Simulation summary

## silver palladium iridium sulfide Ag$_{15}$Pd$_{2}$Ir$_{15}$S$_{32}$ (Pm)
r²SCANh results
calculated band gap: 1.12 eV

## lithium protactinium oxide LiPa$_{3}$O$_{8}$ (Pm$\bar{3}$m)
DD-r²SCANH with spin-orbit coupling results
calculated band gap: 4.43 eV

## Ni$_{8}$OSe$_{15}$ (P1)
DFT-HSE06 results
calculated band gap: 1.49 eV

## Bi$_{2}$Zn$_{3}$B$_{7}$N$_{7}$ (P3)
DFT-HSE06 results
calculated band gap: 2.77 eV

## cesium calcium chloride Cs$_{2}$CaCl$_{4}$ (Pbam)
DFT-HSE06 results
calculated band gap: 6.18 eV

## Cs$_{7}$AsTe$_{2}$ (P2$_{1}$/m), start: r²SCAN
GW (G₀W₀@r²SCAN) results
calculated band gap: 1.33 eV

## AcTaO4 (I41/a)
DFT-HSE06 results
calculated band gap: 6.57 eV

## CsGaGe₄Se₁₀ (I4̄, No. 82)
DFT-HSE06 results
calculated band gap: 2.84 eV

## BiSb3Te6 (R3m)
DFT-HSE06 results
calculated band gap: 0.59 eV
lab value: BiSb3Te6 (alloy, R-3m): band gap = 0.17 eV (FTIR absorption edge)

## K$_{2}$SeS$_{4}$ (P2$_{1}$2$_{1}$2)
rev-vdW-DF2 results
calculated band gap: 1.35 eV

## BiGeSbO$_{6}$ (P312)
DFT-HSE06 results
calculated band gap: 3.74 eV

## TlSbSi$_{2}$Se$_{6}$ (C2/c)
DFT-HSE06 results
calculated band gap: 2.08 eV

## magnesium tungsten molybdenum selenide Mg$_{2}$WMo$_{5}$Se$_{8}$ (P1)
DFT-HSE06 results
calculated band gap: 1.91 eV

## potassium phosphide K$_{2}$P$_{3}$ (Fmmm)
DFT-HSE06 results
calculated band gap: 1.27 eV

## diindium triselenide (I4$_{1}$/amd)
DFT-HSE06 results
calculated band gap: 1.04 eV
lab value: In2Se3 (α): band gap = 1.2 eV

## 2H-Ge$_{0.5}$Si$_{0.5}$
DFT-HSE06 results
calculated band gap: 0.97 eV
lab value: Ge0.5Si0.5 (alloy, amorphous): optical gap = 1.45 eV (film, hydrogenated a-Si,Ge:H, about 50 at.% Ge, glow discharge, Tauc plot)